WRu2Co3 [P3m1] by PBEsol -> volume per atom 12.4 Å^3/atom
Pb2TiSiO6 [P4/mmm] by SevenNet-l3i5 (machine-learned potential) -> lowest q = 0 optical phonon frequency ν_opt (minus sign if imaginary) -282.2 1/cm
BaPbPI [Pmm2] by rev-vdW-DF2 -> lowest q = 0 optical phonon frequency ν_opt (minus sign if imaginary) -34.35 1/cm
LuYO3 [P3m1] by PBEsol -> calculated direct gap E_g,dir 4.407 eV
GaAgO2 [P63/mmc], with the lattice vectors of ScAgO2 by r2SCAN -> lowest q = 0 optical phonon frequency ν_opt (minus sign if imaginary) 42.51 1/cm, orientationally averaged electronic relative permittivity ε_r,∞ 5.471, zero-frequency electronic refractive index (directional average) 2.339
Cu3GaN [Pm-3m], at 5 gigapascals by r2SCAN -> volume per atom 11.8 Å^3/atom
zincblende gallium nitride by PBE+D3(BJ) -> E_f -0.49 eV per atom; vs measured: GaN (P63mc): formation enthalpy = -130 kJ/mol (a quantity whose measured values have been debated)
HfGeN2 [P4/mmm] by PET-OMAD-S (machine-learned potential) (remark: without LO-TO splitting) -> top zone-centre optical mode 481 1/cm
Nd2Co3B2C4 [Cmmm] by PBE -> volume per atom 10.3 Å^3/atom
Ni2PdIn3 [Cmmm] by PET-OMat-S (machine-learned potential) (remark: without LO-TO splitting) -> top zone-centre optical mode 229 1/cm
Ba2TiRuO6 [P4/mmm] by HSE06 -> magnetization M 0.10 μB/atom
IrAl3 [R-3m], -2.4% [1-100] uniaxial strain by vdW-DF-cx -> volume per atom 15.1 Å^3/atom